Relaxed structures from a DFT study of Br on S's site in PbS (Fm-3m)

They can include metastable forms and reference structures, such as a clean host or a free molecule. Learned potentials proposed many of the starting structures, and made any amorphous part.

A periodic cell (BrPb27S26, charge +1), relaxed in r2SCAN+rVV10:
54
Lattice="8.9129 0 -8.9129 0 8.9129 -8.9129 8.9129 8.9129 0" pbc="T T T"
Pb 5.966 8.888 -14.853
S 8.921 8.917 -14.86
Br 11.887 11.882 -14.852
Pb 17.802 14.876 -14.864
S 14.862 14.853 -14.847
Pb 5.95 5.949 -11.878
S 8.927 5.944 -11.891
Pb 11.889 5.964 -11.867
Pb 2.975 8.89 -11.866
S 5.95 8.922 -11.88
Pb 8.908 8.903 -11.884
S 11.894 8.921 -11.885
Pb 5.972 11.886 -11.854
S 8.927 11.892 -11.891
S 14.866 11.886 -11.878
Pb 17.809 11.88 -11.868
S 11.894 14.856 -11.884
Pb 11.886 11.882 -11.702
Pb 5.96 2.971 -8.931
S 8.913 2.969 -8.916
S 5.94 5.938 -8.903
Pb 8.903 5.947 -8.929
S 11.884 5.937 -8.91
S 2.968 8.915 -8.909
Pb 5.945 8.905 -8.921
S 8.915 8.916 -8.914
Pb 11.879 8.888 -8.944
S 14.849 8.92 -8.904
S 5.938 11.886 -8.904
Pb 8.88 11.882 -8.948
S 11.88 11.881 -8.889
S 8.917 14.846 -8.912
Pb 11.879 14.874 -8.938
Pb 8.726 2.968 -5.954
Pb 2.97 8.73 -5.951
Pb 8.886 8.888 -5.95
Pb 2.974 2.97 -5.945
S 5.921 2.975 -5.933
S 2.979 5.92 -5.941
S 8.921 5.938 -5.944
Pb 5.963 5.963 -5.939
Pb 11.879 6.121 -5.947
S 5.945 8.921 -5.937
S 11.887 8.934 -5.94
Pb 6.131 11.884 -5.936
S 8.944 11.884 -5.948
S 2.989 2.976 -2.995
S 5.95 5.937 -2.966
Pb 8.909 5.953 -2.971
Pb 5.949 8.906 -2.965
S 8.927 8.928 -2.979
Pb 2.963 2.97 -0.186
Pb 5.947 5.95 -0.005
Pb 8.902 8.905 -0.015

A periodic cell (BrPb64S63, charge +1), relaxed in r2SCAN+rVV10:
128
Lattice="-11.8838 0 11.8838 0 11.8838 11.8838 -11.8838 11.8838 0" pbc="T T T"
S -2.996 2.972 2.971
Pb -0.189 2.972 2.967
S -5.944 5.938 2.973
S -8.912 8.887 2.971
Pb -8.912 11.695 2.97
S -11.882 11.884 2.969
S -5.943 2.972 5.94
Pb -11.885 5.948 5.945
S -8.91 5.939 5.939
Pb -5.935 5.947 5.948
S -2.968 5.942 5.942
Pb -14.852 8.914 5.948
S -11.879 8.914 5.939
S -5.94 8.914 5.943
Pb -2.968 8.914 5.948
Pb -17.819 11.881 5.948
S -14.852 11.887 5.941
Pb -11.882 11.885 5.942
S -8.909 11.885 5.944
Pb -5.938 11.884 5.945
S -11.881 14.857 5.942
Pb -8.91 8.902 5.963
Pb -14.863 14.856 5.963
Pb -8.909 14.855 6.131
S -8.912 2.972 8.887
Pb -14.854 5.948 8.913
S -11.881 5.942 8.911
S -5.942 5.942 8.915
Pb -2.97 5.949 8.913
Pb -8.912 5.964 8.902
Pb -17.819 8.914 8.915
S -14.854 8.914 8.914
Pb -11.888 8.914 8.911
S -8.912 8.914 8.913
Pb -5.935 8.914 8.915
S -2.97 8.914 8.914
Pb -0.004 8.914 8.911
S -17.826 11.887 8.915
Pb -14.854 11.879 8.913
S -11.881 11.887 8.912
Pb -8.912 11.864 8.924
S -5.942 11.887 8.916
Pb -2.97 11.88 8.913
Pb -17.805 14.856 8.905
S -14.854 14.856 8.914
Pb -11.903 14.856 8.922
S -8.912 14.856 8.939
S -11.881 17.825 8.912
Pb -8.916 2.972 11.695
S -11.886 2.972 11.881
Pb -17.822 5.947 11.881
S -14.856 5.942 11.886
Pb -11.886 5.945 11.881
S -8.914 5.943 11.884
Pb -5.941 5.943 11.885
S -17.828 8.913 11.888
Pb -14.856 8.914 11.879
S -11.883 8.915 11.884
Pb -8.914 8.926 11.864
S -5.944 8.915 11.888
Pb -2.972 8.913 11.879
S -20.798 11.884 11.885
Pb -17.825 11.884 11.885
S -14.855 11.887 11.886
Pb -11.889 11.881 11.878
S -8.914 11.889 11.889
Pb -5.939 11.88 11.882
S -2.972 11.886 11.886
Pb -0.002 11.883 11.881
S -17.825 14.856 11.885
Pb -14.846 14.856 11.864
S -11.88 14.856 11.888
Pb -8.915 14.855 11.9
S -5.948 14.856 11.892
S -14.855 17.825 11.886
Pb -11.889 17.831 11.878
S -8.914 17.821 11.889
S -11.883 20.797 11.884
S -11.882 5.944 14.853
Pb -14.866 5.964 14.855
Pb -8.913 6.132 14.855
Pb -17.804 8.902 14.857
S -14.854 8.914 14.856
Pb -11.904 8.926 14.853
S -8.912 8.94 14.855
S -17.823 11.885 14.858
Pb -14.843 11.864 14.855
S -11.878 11.89 14.853
Pb -8.912 11.9 14.855
S -5.944 11.89 14.857
Br -20.796 14.855 14.856
Pb -17.636 14.856 14.859
S -14.828 14.856 14.855
Pb -11.867 14.856 14.852
S -8.912 14.856 14.855
Pb -5.957 14.855 14.858
S -17.823 17.828 14.858
Pb -14.843 17.847 14.855
S -11.877 17.822 14.854
Pb -8.912 17.811 14.855
Pb -17.804 20.809 14.857
S -14.854 20.798 14.856
Pb -11.904 20.786 14.853
Pb -14.865 23.747 14.855
Pb -11.882 5.944 17.826
S -11.879 8.915 17.823
S -14.851 11.887 17.825
Pb -11.886 11.881 17.829
S -8.91 11.89 17.823
S -17.82 14.856 17.83
Pb -14.84 14.856 17.846
S -11.874 14.857 17.819
Pb -8.909 14.856 17.81
S -20.793 17.828 17.827
Pb -17.822 17.828 17.829
S -14.851 17.826 17.825
Pb -20.794 20.809 17.846
S -17.824 20.799 17.826
S -11.881 11.887 20.795
Pb -17.805 14.856 20.811
S -14.854 14.856 20.797
Pb -11.903 14.856 20.782
Pb -20.796 17.847 20.808
S -17.826 17.826 20.8
S -20.795 20.798 20.797
Pb -20.796 23.748 20.786
Pb -14.869 14.856 23.748
Pb -20.798 20.785 23.747

A periodic cell (BrPb27S26, charge +1), relaxed in HSE06:
54
Lattice="8.9129 0 -8.9129 0 8.9129 -8.9129 8.9129 8.9129 0" pbc="T T T"
S 8.915 8.915 -14.861
Br 11.892 11.886 -14.855
Pb 17.802 14.875 -14.861
Pb 14.873 17.801 -14.856
S 14.862 14.856 -14.846
Pb 5.953 5.947 -11.875
S 8.926 5.948 -11.886
Pb 11.885 5.964 -11.865
S 5.952 8.915 -11.88
Pb 8.907 8.904 -11.884
S 11.896 8.92 -11.879
Pb 5.973 11.885 -11.852
S 8.932 11.889 -11.89
S 14.863 11.886 -11.884
Pb 17.8 11.883 -11.866
S 11.897 14.857 -11.882
Pb 11.886 17.802 -11.87
Pb 11.885 11.883 -11.689
S 8.917 2.968 -8.913
S 5.941 5.941 -8.903
Pb 8.9 5.948 -8.93
S 11.883 5.939 -8.911
S 2.968 8.913 -8.912
Pb 5.946 8.904 -8.921
S 8.912 8.913 -8.917
Pb 11.88 8.889 -8.938
S 14.853 8.916 -8.905
S 5.937 11.885 -8.9
Pb 8.881 11.882 -8.948
S 11.883 11.883 -8.897
Pb 14.875 11.883 -8.941
S 8.914 14.851 -8.915
Pb 11.88 14.875 -8.94
Pb 8.892 8.889 -5.951
S 5.929 2.975 -5.936
Pb 8.721 2.97 -5.947
S 2.98 5.924 -5.94
S 8.921 5.941 -5.947
Pb 5.965 5.965 -5.943
Pb 11.879 6.136 -5.947
Pb 2.969 8.72 -5.949
S 5.948 8.919 -5.933
S 11.89 8.927 -5.939
Pb 6.142 11.883 -5.94
S 8.93 11.883 -5.947
Pb 11.88 11.878 -5.946
S 2.982 2.975 -2.986
S 5.951 5.944 -2.966
Pb 8.908 5.946 -2.972
Pb 5.951 8.91 -2.962
S 8.925 8.921 -2.975
Pb 2.969 2.971 -0.198
Pb 5.946 5.949 -0.008
Pb 8.9 8.904 -0.016

A periodic cell (BrPb27S26, net moment 1 μB), relaxed in HSE06:
54
Lattice="8.9129 0 -8.9129 0 8.9129 -8.9129 8.9129 8.9129 0" pbc="T T T"
S 8.919 8.904 -14.867
Br 11.891 11.878 -14.854
Pb 17.802 14.865 -14.872
Pb 14.877 17.799 -14.855
S 14.871 14.855 -14.84
Pb 5.953 5.942 -11.876
S 8.936 5.949 -11.891
Pb 11.889 5.952 -11.873
S 5.959 8.915 -11.875
Pb 8.913 8.904 -11.89
S 11.905 8.911 -11.881
Pb 5.977 11.882 -11.852
S 8.938 11.885 -11.894
S 14.876 11.886 -11.875
Pb 17.814 11.877 -11.875
S 11.907 14.858 -11.876
Pb 11.89 17.797 -11.87
Pb 11.909 11.883 -11.695
Pb 8.876 11.879 -8.953
S 8.913 2.952 -8.921
S 5.943 5.944 -8.897
Pb 8.895 5.936 -8.939
S 11.887 5.937 -8.906
S 2.965 8.902 -8.915
Pb 5.943 8.907 -8.918
S 8.911 8.899 -8.92
Pb 11.877 8.884 -8.944
S 14.851 8.904 -8.903
S 5.935 11.878 -8.898
S 11.88 11.874 -8.897
Pb 14.872 11.88 -8.931
S 8.916 14.845 -8.915
Pb 11.875 14.866 -8.945
Pb 8.724 2.957 -5.974
Pb 2.967 8.712 -5.955
Pb 8.887 8.886 -5.955
S 8.935 11.879 -5.95
S 5.934 2.968 -5.927
S 2.984 5.924 -5.938
S 8.926 5.94 -5.945
Pb 5.959 5.955 -5.944
Pb 11.88 6.124 -5.949
S 5.95 8.909 -5.931
S 11.89 8.914 -5.941
Pb 6.139 11.88 -5.923
Pb 11.884 11.875 -5.947
S 2.995 2.967 -2.984
S 5.964 5.947 -2.96
Pb 8.911 5.933 -2.978
Pb 5.955 8.902 -2.966
S 8.933 8.914 -2.979
Pb 2.949 2.96 -0.195
Pb 5.942 5.931 -0.012
Pb 8.899 8.897 -0.023

A periodic cell (BrPb27S26, charge +1), relaxed in DD-RSH-CAM:
54
Lattice="8.9129 0 -8.9129 0 8.9129 -8.9129 8.9129 8.9129 0" pbc="T T T"
Pb 5.966 8.888 -14.853
S 8.921 8.917 -14.86
Br 11.887 11.882 -14.852
Pb 17.802 14.876 -14.864
S 14.862 14.853 -14.847
Pb 5.95 5.949 -11.878
S 8.927 5.944 -11.891
Pb 11.889 5.964 -11.867
Pb 2.975 8.89 -11.866
S 5.95 8.922 -11.88
Pb 8.908 8.903 -11.884
S 11.894 8.921 -11.885
Pb 5.972 11.886 -11.854
S 8.927 11.892 -11.891
S 14.866 11.886 -11.878
Pb 17.809 11.88 -11.868
S 11.894 14.856 -11.884
Pb 11.886 11.882 -11.702
Pb 5.96 2.971 -8.931
S 8.913 2.969 -8.916
S 5.94 5.938 -8.903
Pb 8.903 5.947 -8.929
S 11.884 5.937 -8.91
S 2.968 8.915 -8.909
Pb 5.945 8.905 -8.921
S 8.915 8.916 -8.914
Pb 11.879 8.888 -8.944
S 14.849 8.92 -8.904
S 5.938 11.886 -8.904
Pb 8.88 11.882 -8.948
S 11.88 11.881 -8.889
S 8.917 14.846 -8.912
Pb 11.879 14.874 -8.938
Pb 8.726 2.968 -5.954
Pb 2.97 8.73 -5.951
Pb 8.886 8.888 -5.95
Pb 2.974 2.97 -5.945
S 5.921 2.975 -5.933
S 2.979 5.92 -5.941
S 8.921 5.938 -5.944
Pb 5.963 5.963 -5.939
Pb 11.879 6.121 -5.947
S 5.945 8.921 -5.937
S 11.887 8.934 -5.94
Pb 6.131 11.884 -5.936
S 8.944 11.884 -5.948
S 2.989 2.976 -2.995
S 5.95 5.937 -2.966
Pb 8.909 5.953 -2.971
Pb 5.949 8.906 -2.965
S 8.927 8.928 -2.979
Pb 2.963 2.97 -0.186
Pb 5.947 5.95 -0.005
Pb 8.902 8.905 -0.015

A periodic cell (BrPb27S26, net moment 1 μB), relaxed in DD-RSH-CAM:
54
Lattice="8.9129 0 -8.9129 0 8.9129 -8.9129 8.9129 8.9129 0" pbc="T T T"
S 8.92 8.905 -14.865
Br 11.893 11.874 -14.851
Pb 17.8 14.863 -14.87
Pb 14.875 17.799 -14.854
S 14.867 14.854 -14.838
Pb 5.958 5.948 -11.876
S 8.938 5.946 -11.889
Pb 11.891 5.951 -11.87
S 5.96 8.915 -11.877
Pb 8.915 8.905 -11.89
S 11.903 8.911 -11.884
Pb 5.979 11.881 -11.854
S 8.942 11.891 -11.896
S 14.875 11.892 -11.873
S 11.908 14.855 -11.881
Pb 11.892 17.802 -11.871
Pb 11.904 11.877 -11.699
Pb 8.88 11.875 -8.953
S 8.912 2.959 -8.918
S 5.941 5.937 -8.897
Pb 8.895 5.942 -8.938
S 11.883 5.934 -8.91
S 2.967 8.9 -8.911
Pb 5.945 8.905 -8.918
S 8.913 8.9 -8.92
Pb 11.878 8.885 -8.946
S 14.849 8.908 -8.902
S 5.936 11.881 -8.896
S 11.88 11.877 -8.884
Pb 14.865 11.874 -8.926
S 8.917 14.842 -8.915
Pb 11.875 14.864 -8.945
Pb 8.73 2.958 -5.967
Pb 11.876 6.114 -5.957
Pb 2.966 8.723 -5.952
Pb 8.889 8.886 -5.958
S 5.92 2.97 -5.93
S 2.986 5.914 -5.936
S 8.927 5.937 -5.949
Pb 5.965 5.953 -5.941
S 5.948 8.909 -5.932
S 11.891 8.927 -5.942
Pb 6.13 11.879 -5.924
S 8.948 11.879 -5.95
Pb 11.884 11.873 -5.949
S 2.996 2.972 -2.998
S 5.96 5.944 -2.96
Pb 8.911 5.934 -2.983
Pb 5.954 8.906 -2.963
S 8.934 8.915 -2.984
Pb 8.906 11.872 -2.965
Pb 2.954 2.958 -0.186
Pb 5.939 5.937 -0.007
Pb 8.897 8.899 -0.025
